How well do first-principles methods describe KAuF6 (R-3m)?

Lattice constant a: expt.: 7.496 Å (single crystal, single-crystal X-ray diffraction) | calculated: DFT-PBEsol 7.66 Å
Lattice constant c: expt.: 7.315 Å (single crystal, single-crystal X-ray diffraction) | calculated: DFT-r2SCAN 7.256 Å; DFT-PBEsol 7.28 Å
Volume: expt.: 14.83 Å³/atom (diffraction) | calculated: CAM-B3LYP 15.46 Å³/atom; DFT (LDA) 13.36 Å³/atom; PET-MAD-S 1.6 (machine-learned potential) 15.06 Å³/atom; DFT-r2SCAN 15.13 Å³/atom; optPBE-vdW 15.56 Å³/atom; r2SCAN+rVV10 14.48 Å³/atom; DFT-HSE06 16.26 Å³/atom; MACE-MPA-0 (machine-learned potential) 18.29 Å³/atom; DFT-PBEsol 15.41 Å³/atom